With DFT-PBEsol, we obtain for In2GaAlO6 (P-6m2) (-2% biaxial strain in the (11-20) plane) a calculated VBM–CBM gap of 1.90 eV. Calculations on KLaHfSnO6 (P4mm) (+2.4% biaxial strain in the (001) plane) with DFT-PBEsol yield a calculated VBM–CBM gap of 2.69 eV. As measured, unstrained ZnGeN2 (Pna21) has a band gap of 3.2 eV (powder, diffuse reflectance at room temperature). With DFT-PBE, we obtain for beta-NaFeO2-type ZnGeN2 (ε_biax = +3% in the (001) plane) a calculated VBM–CBM gap of 1.53 eV. Calculations on Cd4SSeTe2 (#6) (under an applied pressure of 0.5 GPa) with PW91 yield a calculated VBM–CBM gap of 0.31 eV. With DFT-PBEsol, we obtain for Hf4CN (I-4m2) (-2.25% biaxial strain in the (001) plane, other dimensions held) a calculated VBM–CBM gap of 0.00 eV. With DFT-PBEsol, we obtain for Mg6CoNi2 (P2) (+2% biaxial strain in the (001) plane, other dimensions held) a calculated VBM–CBM gap of 0.00 eV. In experiments on unstrained Ba2ZrTiO6 (alloy, Pm-3m), the band gap is 3.3 eV (diffuse reflectance). Calculations on Ba2ZrTiO6 (#123) (+2.4% uniaxial deformation along [110]) with DFT-HSE06 yield a calculated VBM–CBM gap of 3.11 eV. Experiment gives ZrSiO4 (body-centred tetragonal, I41/amd) a band gap of 6.5 eV (approximate). Calculations on ZrSiO4 (#216) with DFT-r2SCAN yield a calculated VBM–CBM gap of 5.46 eV. Calculations on ScGaN2 (P3m1) with HSEsol yield a calculated VBM–CBM gap of 3.24 eV. With DFT-PBEsol, we obtain for GeTiO4 (Pmn21) a calculated VBM–CBM gap of 1.61 eV. Experiment gives unstrained LaRu3Si2 (phase not stated) a band gap of 0 eV (a metal, no gap). Calculations on LaRu3Si2 (P6/mmm) (-1.5% uniaxial strain along [0001]) with r2SCAN+SOC (remark: doubtful: it relaxed to a cell whose proportions differ from the given one's by over 8%) yield a calculated VBM–CBM gap of 0.00 eV. Calculations on Ru4Ge3C (#146) with PW91 (remark: doubtful: the gap is so narrow that the bands may be crossed or inverted) yield a calculated VBM–CBM gap of 0.06 eV. With DFT-PBEsol, we obtain for Cs2PtBr3F3 (#42) a calculated VBM–CBM gap of 1.56 eV. With DFT-PBEsol, we obtain for HfNb3O8 (#8) (in the unit cell of HfTi3O8) a calculated VBM–CBM gap of 0.00 eV. With DFT (LDA), we obtain for Hf2ZrS2Se4 (#8) (under an applied pressure of 8 GPa) a calculated VBM–CBM gap of 0.00 eV. Experiment gives unstrained BaMn2As2 (I4/mmm) a band gap of 0.86 eV (single crystal, infrared transmission). With DFT-PBEsol, we obtain for BaMn2As2 (#139) (+3% biaxial strain parallel to (110), zero out-of-plane strain) (remark: doubtful: the gap is so narrow that the bands may be crossed or inverted) a calculated VBM–CBM gap of 0.05 eV.